Computed values

Q: What does SevenNet-0 (machine-learned potential) give for Pb2CdSeS2 (C2/c)?
A: The formation energy is -0.53 eV per atom.

Q: What does PBEsol give for Ta2CaO6 (C2/m, monoclinic)?
A: The bulk modulus is 104 GPa.

Task: estimate the r2SCAN result for Zn2KRbP2 (P-3m1, trigonal).
Answer: hole mass (harmonic mean over directions) 0.222 m_e

Q: What does PBEsol give for GaIrTiSc (P4mm, tetragonal)?
A: The formation energy is -0.72 eV per atom.

Task: estimate the PBEsol result for MnN (P-62m, hexagonal).
Answer: net magnetic moment 1.03 μB per atom

Task: estimate the HSE06 result for TaKF6 (Fm-3m, cubic) (at the lattice parameters of RbTaF6).
Answer: calculated band gap 8.66 eV

Q: What does LDA (VWN) give for Mo2Ge (I4/mmm, tetragonal)?
A: The calculated band gap is 0.00 eV.

Task: estimate the r²SCAN+D3(BJ) result for ordered HfTe0.25Se0.75 (I4mm, tetragonal).
Answer: formation energy -1.11 eV per atom

Task: estimate the r2SCAN result for NiCuMoTi3 (I4/mmm, tetragonal) (under biaxial strain of +1% in the (110) plane) (remark: without LO-TO splitting).
Answer: highest zone-center phonon frequency 283 cm⁻¹

Task: estimate the HISS result for Rb4ZnP2 (R-3m).
Answer: calculated band gap 1.60 eV

Q: What does SevenNet-0 (machine-learned potential) give for Zr3ON (R32)?
A: The volume is 14.4 Å³ per atom.

Task: estimate the MACE-MPA-0 (machine-learned potential) result for ZnCuY2As2O2 (P-4m2, tetragonal) (under biaxial strain of +2.4% in the (110) plane).
Answer: energy relative to the unstrained cell 8.858 meV/atom and mean in-plane stress, positive in tension 3.444 GPa

Task: estimate the HSE06 result for ScCu3 (Fm-3m).
Answer: calculated band gap 0.00 eV

Task: estimate the PBEsol result for ZnCdMg2Te3Se (Pmm2, orthorhombic).
Answer: bulk modulus 42 GPa

Task: estimate the PBEsol result for CaTiN2 (I-42d) (on the lattice of CaSnN2) (remark: doubtful: two programs disagree under PBEsol).
Answer: birefringence (extraordinary less ordinary index) -0.125

Q: What does HSE06 give for YAlF6 (Fm-3m) (-3% biaxial strain in the (001) plane)?
A: The calculated smallest direct gap is 9.690 eV, the energy relative to the unstrained cell is 26.12 meV/atom and the mean in-plane stress, positive in tension is -9.571 GPa.

Q: What does SevenNet-l3i5 (machine-learned potential) give for ZrCuAg2 (I4/mmm)?
A: The volume is 17.7 Å³ per atom.

Task: estimate the HSE06 result for ZnZrO3 (R3c).
Answer: calculated smallest direct gap 5.527 eV

Task: estimate the LAK result for LiSnGaF6 (P312).
Answer: calculated smallest direct gap 4.578 eV

Q: What does r2SCAN give for GaIn4P3Sb2 (Imm2, orthorhombic) (remark: without LO-TO splitting)?
A: The highest zone-center phonon frequency is 314 cm⁻¹.

Q: What does r2SCAN give for D022 Al3Nb (-0.5% [100] uniaxial strain)?
A: The lowest optical phonon at the zone centre (negative if imaginary) is 175.2 cm⁻¹.

Q: What does PBEsol give for Na2MgSiSe4 (I-42m)?
A: The formation energy is -0.94 eV per atom.

Task: estimate the LDA result for Nb6TiPt (Pm-3) (remark: doubtful: the average over energy may be far from the value at the Fermi level itself, and can even change the other way).
Answer: density of states within about 0.2 eV of the Fermi level 1.428 states/eV per atom

Task: estimate the MACE-MPA-0 (machine-learned potential) result for Ta2MgS6 (C2/m, monoclinic) (remark: without LO-TO splitting).
Answer: highest zone-center phonon frequency 443 cm⁻¹

In the lab, Hg3Se2Cl2 (I213) shows a volume of 26.56 Å³/atom (diffraction).
Q: What does PBEsol give for Hg3Se2Cl2 (I213, cubic)?
A: The volume is 26.7 Å³ per atom.

Q: What does PBEsol give for Cu2NiRh (Pmm2, orthorhombic)?
A: The density of states within about 0.2 eV of the Fermi level is 1.233 states/eV per atom, the mean Fermi velocity is 2.232 10⁵ m/s, the spin polarisation near the Fermi level is -20.57 %, the shear modulus (Hill average) is 74.87 GPa, the Young's modulus (Hill average) is 199.5 GPa and the largest spin moment on one atom is 0.381 μB.

Q: What does r²SCAN+SOC give for MoHfN (P4/nmm, tetragonal)?
A: The volume is 13.1 Å³ per atom.

Task: estimate the SCAN result for ZnSiAs2 (R3m, rhombohedral) (under biaxial strain of -2% in the (11-20) plane).
Answer: density of states within about 0.2 eV of the Fermi level 0.105 states/eV per atom

Q: What does SevenNet-0 (machine-learned potential) give for VNi6Bi (P4/mmm) (-3% biaxial strain in the (001) plane)?
A: The volume is 12.1 Å³ per atom.

Task: estimate the AM05 result for SnNb2 (Cmmm, orthorhombic) (remark: doubtful: it includes the strain energy of another functional's geometry).
Answer: formation energy -0.13 eV per atom

Q: What does PET-OMat-S (machine-learned potential) give for Sr4MgTe5 (I4/mmm)?
A: The bulk modulus is 33 GPa.

Task: estimate the PBEsol result for MoIrNiZn (I-4m2) (on the lattice of TaIrNiZn).
Answer: resistivity times mean free path, ρλ (in the basal plane) 9.583 10⁻¹⁶ Ω m²